Computed values

Experimentally, unstrained SnO (P4/nmm) has a band gap of 0.7 eV (indirect, optical absorption). tin(II) oxide (SnO) (No. 62) (with the lattice vectors of PbO) was studied in TASK, where its calculated band gap equals 2.22 eV.
Experimentally, unstrained MgGeO3 (Pbca) has an optical gap of 5.68 eV (polycrystal, 295 K, diffuse reflectance). Within SCAN0, magnesium metagermanate (MgGeO3) (No. 11) (uniaxial strain ∥ [010]: +3%) is found to have a calculated band gap of 5.94 eV.
Within HSE06+D3(BJ), C6H18B3Cl6N3Ge3 (No. 161) (with the lattice vectors of C6H18B3Cl6N3Si3) is found to have a calculated band gap of 6.12 eV.
Within r2SCAN, MoCr4Al (No. 216) is found to have a calculated band gap of 0.00 eV.
Ti2WMoCo8 (No. 156) (+5.4% shear deformation between [0001] and [1-100]) was studied in r2SCAN (remark: doubtful), where its calculated band gap equals 0.00 eV.
Within HSE06, Ba2AlO4 (No. 139) (with the lattice vectors of Ba2InO4) is found to have a calculated band gap of 0.00 eV.
Nb2CSe2 (No. 166) ((0001) biaxial strain, ε = -2%) was studied in r²SCAN+D3(BJ), where its calculated band gap equals 0.00 eV.
When unstrained MoGe2 (phase not stated) is measured, the band gap is 0 eV (metallic, no gap). Within HSE06, MoGe2 (P6222) (-1.5% biaxial strain in the (0001) plane) is found to have a calculated band gap of 0.45 eV.
Within PBEsol, MgCd2Sc6Ga3 (No. 12) is found to have a calculated band gap of 0.00 eV.
RbNa2AgO2 (No. 139) was studied in HSE06, where its calculated band gap equals 3.13 eV.
Ti2Ge2Te7 (C2/m) was studied in r²SCAN-L, where its calculated band gap equals 0.00 eV.
Pt4S3SeTe4 (No. 156) was studied in HSE06, where its calculated band gap equals 0.00 eV.
Within r²SCAN+rVV10, Sn2PtSe6 (No. 12) ((001) biaxial strain, ε = +1%) is found to have a calculated band gap of 0.65 eV.
Within rev-vdW-DF2, MgIr2Pb2 (No. 59) (with the lattice vectors of MgIr2Sn2) is found to have a calculated band gap of 0.00 eV.
Cr6CSe2 (C2/m) was studied in HSE06, where its calculated band gap equals 0.00 eV.
C18H10Cl2P2 (No. 14) was studied in DD-r²SCANH, where its calculated band gap equals 4.48 eV.